DFT results

Sr2H2ClBr (space group P4mm), at 12 GPa by GGA-PBEsol => volume 16.4 A^3/atom
arsenopyrite (FeAsS), (100) biaxial strain, ε = -3% by LDA => volume 13.0 A^3/atom [lab value: unstrained FeAsS (P21/c): volume 14.62 Å³/atom (diffraction)]
WC (space group P63mc, hexagonal), (0001) biaxial strain, ε = +2% by r²SCAN => volume 12.9 A^3/atom [lab value: unstrained WC (P-6m2): volume 10.32 Å³/atom (diffraction)]
W4SeS7 (space group R3m, rhombohedral), (0001) biaxial strain, ε = +0.5% by GFN1-xTB (tight binding) => volume 17.2 A^3/atom
Ti3CrCN3 (space group Cm, monoclinic), -2% strain applied along the [001] axis by r²SCAN => volume 9.4 A^3/atom
Mo6PtAl (space group Pm-3, cubic) by PET-OMAD-S (machine-learned potential) => volume 15.1 A^3/atom
HS (space group P41212) by rev-vdW-DF2 => volume 15.5 A^3/atom
ThB6 (space group Pm-3m), -1.6% biaxial strain in the (001) plane by MACE-MPA-0 (machine-learned potential) => volume 9.6 A^3/atom [lab value: unstrained ThB6 (Pm-3m): volume 9.80 Å³/atom (diffraction)]
Ti4W3IrSi8 (space group Pm, monoclinic) by GGA-PBEsol => volume 14.1 A^3/atom
hcp Co, (0001) biaxial strain, ε = -4.5% by GGA-PBE => volume 10.1 A^3/atom [lab value: unstrained Co (P63/mmc): volume 11.07 Å³/atom (diffraction)]
TaNb (space group Pm-3m, cubic) by GGA-PBE => volume 18.2 A^3/atom
CdMnTe2 (space group Cmmm, orthorhombic), (100) biaxial strain, ε = +1% by CHGNet 0.3.0 (machine-learned potential) => volume 27.2 A^3/atom